formula; space group; system; theory; remark; result; measured
La2AsTe; P4/mmm; -; r2SCAN; -; "density of states within about 0.2 eV of the Fermi level 0.397 states/eV per atom; mean Fermi velocity 6.644 10⁵ m/s; Drude plasma energy (mean over directions) 3.975 eV; Drude plasma energy (in the basal plane) 4.004 eV; Drude plasma energy (along c) 3.915 eV; resistivity times mean free path, ρλ (mean over directions) 21.85 10⁻¹⁶ Ω m²"; -
SnGe₂Si₂; Imm2; -; HISS; -; calculated smallest direct gap 0.765 eV; -
BeHg₂SeTe₂; Imm2; at 3 GPa; r2SCAN; without LO-TO splitting; top optical phonon 448 cm-1; -
AlInCdSe₃Te; P1; +3.6% uniaxial strain along [100]; r2SCAN; -; static permittivity 9.8; -
SnTi₃; Pm3̄n; -; MACE-MPA-0 (machine-learned potential); -; volume 17.9 Å³/atom; -
ZnN; F4̄3m; -; BEEF-vdW; -; volume 12.4 Å³/atom; -
WNb; Cmmm; -; PBEsol; -; "density of states within about 0.2 eV of the Fermi level 0.616 states/eV per atom; mean Fermi velocity 7.589 10⁵ m/s; shear modulus (Hill average) 89.27 GPa; Young's modulus (Hill average) 239.7 GPa; Poisson's ratio (Hill average) 0.342; longitudinal speed of sound in a polycrystal 5.159 km/s"; -
Mn₈B₃C; P422; -; HSE06; -; volume 8.3 Å³/atom; -
BiAgSr; I4₁md; at 2 GPa; HSE06; -; calculated band gap 0.00 eV; -
Zr4AuCu; Cmmm; -; PBEsol; -; "longitudinal speed of sound in a polycrystal 4.573 km/s; transverse speed of sound in a polycrystal 2.229 km/s; elastic Debye temperature 276.0 K"; -
LaBaS₂F; P4/nmm; -; PBEsol; -; energy of formation -2.65 eV/atom; -
LaPt2ZnAg; F222; -; r2SCAN; -; volume 20.1 Å³/atom; -
LiRbTe; P4/nmm; -; M08-HX; -; calculated band gap 4.73 eV; -
Cd₃BaTe₄; Cmmm; -; MS0; -; calculated band gap 0.00 eV; -
PbCdF₆; R3̄; -; AFQMC; -; cohesive energy 3.422 eV/atom; -
sodium bismuth titanate; R3; -; SevenNet-0 (machine-learned potential); -; volume 12.2 Å³/atom; -
B₃PAsSb; P3m1; +1.6% uniaxial strain along [0001]; r2SCAN; -; mean transverse strain -0.162 %; -
Rb3AlGa2O6; C2/m; -; PBEsol+D3(BJ); doubtful: it includes the strain energy of another functional's geometry; energy of formation -2.16 eV/atom; -
cesium hexachloroplumbate(IV); P3̄m1; -; PBEsol; -; static permittivity 7.6; -
Cs2CaTe2; Ibam; -; PET-OMAD-S (machine-learned potential); -; lowest optical phonon at the zone centre (negative if imaginary) 30.33 cm⁻¹; -
Y2SnC; R-3m; -; rMS-RPBEl; -; "density of states within about 0.2 eV of the Fermi level 0.298 states/eV per atom; mean Fermi velocity 6.205 10⁵ m/s"; -
In₃Sr; R3̄m; -; vdW-DF-cx; "doubtful: it relaxed to a cell whose proportions differ from the given one's by over 8%; without LO-TO splitting"; top optical phonon 140 cm-1; -
AlGa₃Sb₃N; Pmm2; -; HSE06; -; energy of formation -0.12 eV/atom; -
IrAsTe; Pmn2₁; +1% biaxial strain in the (100) plane; LDA; -; volume 20.5 Å³/atom; -
Ga₃B₄P₇; I4̄m2; -1% biaxial strain in the (100) plane; MACE-MPA-0 (machine-learned potential); -; "energy relative to the unstrained cell 2.022 meV/atom; mean in-plane stress, positive in tension -2.191 GPa"; -
PbHfSr₄O₈; P2/m; -; PET-MAD-S 1.6 (machine-learned potential); -; volume 15.3 Å³/atom; -
SnGe; P3m1; +0.75% biaxial strain in the (11-20) plane; revTPSS; -; calculated band gap 0.00 eV; -
SnZn₂SiAs₃P; P1; -; HSE06; -; mean distance from P to its 4 nearest neighbours 2.399 Å; -
tin monoxide; Pca2₁; -; LDA+U; -; volume 17.6 Å³/atom; SnO (P4/nmm): volume = 17.46 Å³/atom (diffraction)
Ga₂Zr₃Sc; P4̄m2; -; AM05; -; energy of formation -0.41 eV/atom; -
InTi₃N; Pm3̄m; -; r²SCAN+rVV10; -; energy of formation -1.02 eV/atom; -
TaNi2Al3; P4/mmm; -; PBEsol; -; "density of states within about 0.2 eV of the Fermi level 0.388 states/eV per atom; shear modulus (Hill average) 87.73 GPa; Young's modulus (Hill average) 224.9 GPa; elastic constant C11 288.6 GPa; elastic constant C12 99.19 GPa; elastic constant C13 140.2 GPa"; -